First-principles data

| Compound | Space group | System | Method | Remark | Result | experiment |
|---|---|---|---|---|---|---|
| IrCoRhAl4 | Amm2 | -2% biaxial strain in the (001) plane | r²SCAN | - | cell length a 4.064 Å; lattice parameter b 5.582 Å; c 8.457 Å; theoretical density 7.998 g/cm³; average distance from each atom to its closest neighbor 2.485 Å; min. Al–1NN distance 2.443 Å | - |
| In3CdBi | P2_1/m | - | HSE | - | heat of formation 0.03 eV/atom | - |
| SbNS2Cl6 | Immm | pressurized to 6 GPa | HSE06+D3 | - | cell length a 6.622 Å; lattice parameter b 7.479 Å; c 8.485 Å; theoretical density 3.261 g/cm³; average distance from each atom to its closest neighbor 2.081 Å; min. Sb–1NN distance 2.323 Å | SbNS2Cl6 (Immm): a = 7.07, b = 7.976, c = 9.299 Å (diffraction, on the paper's own axes) |
| Cu2B2S3Se | P1 | - | PET-OMAD-S (machine-learned potential) | - | S-wave velocity of the polycrystalline material 3.598 km/s; ΘD (elastic) 490.4 K | - |
| K2Ga2As3 | P2_1/c | under uniaxial strain of +1.5% in the [100] direction | PET-OMAD-S (machine-learned potential) | - | energy difference ΔE with respect to the unstrained lattice 1.036 meV atom⁻¹; uniaxial stress σ (positive in tension) 0.852 GPa | - |
| YFe3Ni2 | P6/mmm | - | PET-OMat-S (machine-learned potential) | - | lowest zone-center optical phonon frequency (negative if imaginary) 115.9 cm-1 | - |
| MoWSb3 | Cm | pressurized to 1 GPa | SOGGA11 | - | theoretical bandgap 0.00 eV | - |
| MnAu | Pm-3m | - | GGA-PBEsol | doubtful: the cell's symmetry or starting geometry may have kept it from a lower structure | theoretical density 13.55 g/cm³; average distance from each atom to its closest neighbor 2.717 Å; cell length a 3.137 Å; mean Au-site bond distance (CN = 12) 2.857 Å | a = 3.255 Å (β, CsCl type) |
| Ca2Ag8BiSb | P-4m2 | - | GGA-PBEsol | - | heat of formation -0.25 eV/atom | - |
| FeRhAl2 | P4/mmm | - | LDA | doubtful: it includes the strain energy of another functional's geometry | heat of formation -0.76 eV/atom | - |
| Heusler TiCu2Al | - | biaxially strained by +2.4% in the (111) plane, cell otherwise fixed | r²SCAN | - | average distance from each atom to its closest neighbor 2.585 Å; min. Ti–1NN distance 2.603 Å; longest Ti–neighbour distance in the first coordination sphere 2.642 Å | - |
| Au4In3Sb3 | P3m1 | -2% biaxial strain in the (0001) plane | SevenNet-l3i5 (machine-learned potential) | - | energy difference ΔE with respect to the unstrained lattice 2.621 meV atom⁻¹; half-trace of the in-plane stress tensor (compression negative) -0.825 GPa | - |
| Cd3Hg2SSe4 | R3m | under uniaxial strain of -1% in the [0001] direction | r²SCAN | - | energy difference ΔE with respect to the unstrained lattice 0.590 meV atom⁻¹; uniaxial stress σ (positive in tension) -0.581 GPa | - |
| In2Al4As5Sb | P3m1 | biaxially strained by +1% in the (0001) plane, cell otherwise fixed | r2SCAN0 | - | theoretical Eg^dir 2.021 eV | - |
| NaScAg2Cl6 | R3 | at 6 GPa | r²SCAN | doubtful | mh* (harmonic average over directions) 4.859 m_e | - |
| MgZn3O4 | Pmc2_1 | sheared by +1.5% between the [010] and [001] axes | r2SCAN+D4 | - | average electron effective mass 0.25 m_e | - |
| Ca4H6BrCl | C2/m | under uniaxial strain of +1.5% in the [010] direction | MS0 | doubtful | average electron effective mass 0.69 m_e | - |
| Pb2GeCl6 | C2/m | lattice fixed to that of Pb2GeBr6 | r2SCAN+rVV10 | - | average electron effective mass 0.74 m_e | - |
| hexagonal Ge2Bi2Te5 | - | biaxially strained by -2.4% in the (0001) plane, cell otherwise fixed | GGA-PBEsol | - | mh* (harmonic average over directions) 0.083 m_e | - |
| Fe6Pt5Ni | Immm | - | EAM (force field) | - | V/N 12.5 A^3/atom | - |
| Mo3Co2Ni | P-6m2 | lattice fixed to that of Mo3Ru2Ni | GGA-PBEsol | - | theoretical bandgap 0.00 eV | - |
| Pb4MgS3Se2 | I4mm | +3% shear strain between [100] and [001] | r²SCAN | doubtful: the cells may differ in a second way, such as a distortion that only some of them made, so their differences needn't come from the stated change | mh* (harmonic average over directions) 0.294 m_e; energy difference ΔE with respect to the unstrained lattice -0.931 meV atom⁻¹; shear stress 0.099 GPa | - |
| Hf3TaAl2C2 | P-3m1 | - | PET-MAD-S 1.6 (machine-learned potential) | - | V/N 15.8 A^3/atom | - |
| T′-La2CuO4 | - | - | PET-OMat-S (machine-learned potential) | - | V/N 14.6 A^3/atom | La2CuO4 (Cmce): volume = 13.63 Å³/atom (diffraction) |